DFT results

PtNi3Ge2Si2 (space group P4mm) / DFT (PBEsol) / N(E) within ~0.2 eV of EF: 0.327 states/eV per atom
InGa2As2Sb (space group P3m1) / PBE+D3(BJ) (remark: doubtful) / N(E) within ~0.2 eV of EF: 0.021 states/eV per atom
Ge2Ga2Te5 (space group P-3m1), biaxial ε∥ = -1.2%, (0001) plane / r²SCAN+rVV10 / lattice constant a: 4.041 angstrom / c lattice constant: 16.83 angstrom / calculated density: 6.436 g/cm³ / average distance from each atom to its closest neighbor: 2.799 angstrom / shortest Te–neighbor distance in the first coordination shell: 2.699 angstrom / first-shell Te bond distance (max.): 3.045 angstrom
hcp Al (space group P63/mmc) / DFT (PBE) / N(E) within ~0.2 eV of EF: 0.427 states/eV per atom / avg. Fermi velocity vF: 14.67 10⁵ m/s / Hill-averaged shear modulus GH: 18.03 GPa / modulus of elasticity (Hill average): 50.09 GPa / second-order elastic constant C11: 118.7 GPa / second-order elastic constant C12: 60.71 GPa; vs measured: Al (A1 (fcc), Fm-3m): shear modulus = 27.2 GPa (polycrystal); Al (Fm-3m): Young's modulus = 70 GPa (bulk)
ScYAl2N4 (space group P4/mmm) / HSEsol / calculated minimum direct energy gap: 1.548 eV
ordered Hf0.5Ti0.5N (space group R3m) / DFT (PBEsol) / N(E) within ~0.2 eV of EF: 0.381 states/eV per atom / avg. Fermi velocity vF: 4.786 10⁵ m/s / polarization-averaged intraband plasma energy: 4.508 eV / ωp (basal plane): 4.526 eV / c-axis Drude plasma frequency: 4.471 eV / ρ × λ (directional average): 12.84 10⁻¹⁶ Ω m²
Ga3Sb2As (space group I-4m2) / DFT (PBEsol) / calculated electronic band gap: 0.00 eV
InCuO (space group Cmme), 1.5 GPa / DFT (PBEsol) (remark: doubtful) / cell length b: 8.698 angstrom / c lattice constant: 3.684 angstrom / calculated density: 6.764 g/cm³ / (V − V0)/V0: -4.606 %
GaN / PET-MAD-S 1.6+D3(BJ) (machine-learned potential) / bulk elastic modulus: 193 GPa; vs measured: bulk modulus = 207 GPa (wurtzite, single crystal, X-ray diffraction)
Cs2S (space group P42/mnm) / r²SCAN+D3(BJ) (remark: doubtful) / direction-averaged hole mass mh (harmonic mean): 1.637 m_0
cubic perovskite SrHfO3, 4 GPa / rSCAN / atomic volume: 13.5 Å3/atom
SrZrO3 (space group Pm-3m), in the unit cell of BaZrO3 / GW (G0W0@PBE) / calculated electronic band gap: 4.68 eV
wurtzite-derived MgGeN2 / vdW-DF-cx / effective mass of electrons: 0.24 m_0
CaSc2NbO6 (space group R32) / r2SCAN meta-GGA / N(E) within ~0.2 eV of EF: 0.349 states/eV per atom
Hf2Ti3Mo3N8 (space group Pm) / DFT (PBEsol) / N(E) within ~0.4 eV of EF: 0.367 states/eV per atom
YSc3Ga3N7 (space group I4mm) / DFT (PBE) / enthalpy of formation: -1.00 eV per atom
Pt10HgPbSi2 (space group Pmmm), biaxial ε∥ = -1.5%, (100) plane / PET-OMat-S (machine-learned potential) / ΔE vs. the undeformed cell: 4.042 meV atom⁻¹ / mean biaxial stress (tension positive): -2.717 GPa
rock-salt YS, 0.5 GPa / DFT (PBEsol) / atomic volume: 20.2 Å3/atom; vs measured: YS (Fm-3m) at ambient pressure: volume = 20.65 Å³/atom (diffraction)
Ba2Au2CS (space group P-6m2) / WC / calculated electronic band gap: 0.00 eV
ZrO2 (space group Pbca) / PET-OMAD-S+D3(BJ) (machine-learned potential) / atomic volume: 13.0 Å3/atom; vs measured: ZrO2 (P21/c): volume = 11.72 Å³/atom (diffraction)
Ba2N (space group R-3m) / PET-OMAD-S (machine-learned potential) (remark: doubtful: it includes the strain energy of another functional's geometry) / enthalpy of formation: -0.50 eV per atom
Al2NP (space group P3m1), +2.4% equibiaxial strain in (0001), other strain components zero / DFT (PBEsol) / average distance from each atom to its closest neighbor: 2.048 angstrom / shortest N–neighbor distance in the first coordination shell: 1.907 angstrom / first-shell N bond distance (max.): 2.100 angstrom
TaRu3C4 (space group Cmmm) / DFT (PBEsol) / N(E) within ~0.2 eV of EF: 0.649 states/eV per atom
spinel MgRh2O4 (space group Fd-3m), +2% biaxial strain in the (111) plane / DFT (PBEsol) / atomic volume: 11.3 Å3/atom; vs measured: unstrained MgRh2O4 (Fd-3m): volume = 11.08 Å³/atom (diffraction)
ordered IrGe0.25Si0.75 (space group R3) / DFT (PBEsol) / calculated density: 14.21 g/cm³ / average distance from each atom to its closest neighbor: 2.481 angstrom / lattice constant a: 6.716 angstrom / c lattice constant: 8.306 angstrom / average distance from the Ir site to its 13 nearest neighbors: 2.742 angstrom
rock-salt MgSe (space group Fm-3m) / GW (G0W0@PBE) / calculated minimum direct energy gap: 3.633 eV; vs measured: MgSe (zinc blende, F-43m): band gap = 4.05 eV (300 K)
Ga2AlP3 (space group P3m1), -1.2% uniaxial deformation along [1-100] / DFT (PBEsol) / lattice constant a: 3.827 angstrom / c lattice constant: 9.464 angstrom / calculated density: 3.560 g/cm³ / average distance from each atom to its closest neighbor: 2.350 angstrom / shortest Ga–neighbor distance in the first coordination shell: 2.348 angstrom / first-shell Ga bond distance (max.): 2.362 angstrom
rorisite (CaFCl) (space group P4/nmm) / r2SCAN meta-GGA / calculated density: 3.049 g/cm³ / average distance from each atom to its closest neighbor: 2.553 angstrom / lattice constant a: 3.878 angstrom / c lattice constant: 6.846 angstrom / average distance from the Ca site to its 4 nearest neighbors: 2.353 angstrom; vs measured: a = 3.894, c = 6.818 Å
MgTiO3 (space group Pm-3m), at 8 GPa / DFT (PBE) / atomic volume: 10.9 Å3/atom; vs measured: MgTiO3 (R-3) at ambient pressure: volume = 10.25 Å³/atom (diffraction)
Ta2NbN3 (space group P-6) / DFT (PBEsol) / lattice constant a: 5.188 angstrom / c lattice constant: 2.896 angstrom / calculated density: 12.22 g/cm³ / average distance from each atom to its closest neighbor: 2.074 angstrom
wurtzite CdSe (space group P63mc) / HSE06@PBE / calculated minimum direct energy gap: 1.436 eV; vs measured: band gap = 1.74 eV (α, 298 K)
MnFeCoNi5 (space group Pmmm) / SevenNet-0 (machine-learned potential) (remark: without LO-TO splitting) / top zone-centre optical mode: 291 1/cm